Ag2In (C2/m)
functional: DFT (PBEsol)
V/N: 18.5 Å^3/atom

C14 TiCr2 (P63/mmc)
functional: DFT (r2SCAN)
V/N: 13.2 Å^3/atom
experiment: volume 14.05 Å³/atom (diffraction)

Hf8Pd4As3P (Cm)
functional: DFT (PBEsol)
V/N: 18.0 Å^3/atom

Pb2CdBr6 (P-31m), -1% strain applied along the [11-20] axis
functional: r²SCAN+rVV10
V/N: 33.3 Å^3/atom

Cs2AgRhCl6 (Fm-3m)
functional: rSCAN
V/N: 26.2 Å^3/atom

Ti2ZnO (Cmcm)
functional: hybrid DFT (HSE06)
V/N: 12.5 Å^3/atom

KAsHf2O6 (Amm2), at 6 GPa
functional: DFT (r2SCAN)
V/N: 13.3 Å^3/atom

PbAg2GeO4 (I222)
functional: hybrid DFT (HSE06)
V/N: 15.0 Å^3/atom

Sr2P2O2Se3 (C2/m)
functional: DFT (r2SCAN)
V/N: 21.6 Å^3/atom

ZrTeFI (R3m), ordering with R3m symmetry, 55% of pairs unlike
functional: HSE06+D3
V/N: 25.3 Å^3/atom

MgLi4P2 (P4_2/mnm)
functional: DFT (r2SCAN)
V/N: 14.9 Å^3/atom

H3GaNF3 (Aem2), ε_biax = +2.25% in the (010) plane
functional: PET-OMat-S+D3(BJ) (machine-learned potential)
V/N: 9.5 Å^3/atom
experiment: unstrained H3GaNF3 (Aem2): volume 9.14 Å³/atom (diffraction)

Zn4SeSTe2 (C2)
functional: DFT (r2SCAN)
V/N: 24.6 Å^3/atom

KCaSn2O6 (Cmmm)
functional: DFT (PBEsol)
V/N: 13.2 Å^3/atom

Fr3HI2 (P-3m1)
functional: hybrid DFT (HSE06)
V/N: 53.5 Å^3/atom

BaCaAl4O8 (Pm), ε_biax = -2.25% in the (100) plane
functional: DFT (PBEsol)
V/N: 10.9 Å^3/atom

ZnTl3AsSe4 (P1), +1% biaxial strain in the (001) plane
functional: hybrid DFT (HSE06)
V/N: 29.8 Å^3/atom

Cs4CrGeBr12 (R-3m), +3% strain applied along the [0001] axis
functional: DFT (PBEsol)
V/N: 33.5 Å^3/atom

V3GaC (Cmcm), at 6 GPa
functional: TM
V/N: 11.6 Å^3/atom

C14H4Br10 (P-1), at 3 GPa
functional: r²SCAN+D3(BJ)
V/N: 15.1 Å^3/atom
experiment: C14H4Br10 (P-1) at ambient pressure: volume 17.65 Å³/atom (273 K, diffraction)

Zr2Au2Al3Ga (Fmmm)
functional: PET-MAD-S 1.6 (machine-learned potential)
V/N: 17.2 Å^3/atom

Li7Cu (C2/m)
functional: PET-OMat-S (machine-learned potential)
V/N: 17.6 Å^3/atom

silicon tetrachloride (I-43m)
functional: PBEsol+D3(BJ)
V/N: 31.0 Å^3/atom

TaCoIr (Pmm2)
functional: DFT (r2SCAN)
V/N: 14.0 Å^3/atom

CsLuCl2Br2 (R3m)
functional: MACE-MPA-0 (machine-learned potential)
V/N: 34.2 Å^3/atom

C4H9NO4Se (Pc), ε_biax = +0.8% in the (001) plane
functional: PET-OMat-S+D3(BJ) (machine-learned potential)
V/N: 9.7 Å^3/atom

FePd4Ni4 (C2/m)
functional: DFT (r2SCAN)
V/N: 12.8 Å^3/atom

In3BP4 (R-3m), at 6 GPa
functional: MACE-MPA-0 (machine-learned potential)
V/N: 17.4 Å^3/atom

tungsten digermanide (I4/mmm), ε_biax = +1.2% in the (001) plane
functional: PET-MAD-S 1.6 (machine-learned potential)
V/N: 15.3 Å^3/atom

CdZnTe2 (P3m1)
functional: DFT (r2SCAN)
V/N: 31.9 Å^3/atom

C4H20Cl6Ir2O6 (P-1), at 4 GPa
functional: HSE06+D3
V/N: 9.5 Å^3/atom

VSn4Te10 (P-3m1), -1% strain applied along the [11-20] axis
functional: HSE06+D3(BJ)
V/N: 28.2 Å^3/atom